First-principles data

CaFe2O4-type SrY₂O₄ was studied in a learned potential, quasi-harmonic to first order, on a structure that the potential relaxed and DFT didn't, where its mean linear thermal expansivity at 300 K calculated with a machine-learned force field (MLFF) equals 8.9 ppm/K, its average linear CTE (300–1000 K, MLIP) equals 10.0 ppm/K, its Grüneisen parameter γ at 300 K (MLIP) equals 1.38, its thermal pressure coefficient at 300 K from a machine-learning potential equals 3.26 MPa/K, its a-axis CTE at 300 K (MLIP) equals 13.5 ppm/K and its MLIP-predicted axial thermal expansion coefficient α_b at 300 K equals 8.2 ppm/K. Experimentally, SrY2O4 (Pnma) has a linear thermal expansion coefficient of 10.8 10⁻⁶/K (298 to 1273 K) and a linear thermal expansion coefficient of 10.9 10⁻⁶/K (300 to 1273 K, high-temperature powder XRD).